Computed values

Formula & Symmetry & Case & Theory & Volume [Å³/atom] & lab value \\
\hline
LiO & P4₂/mnm & at 20 GPa & r²SCAN & 7.1 & LiO (P63/mmc) at ambient pressure: volume = 8.37 Å³/atom (diffraction) \\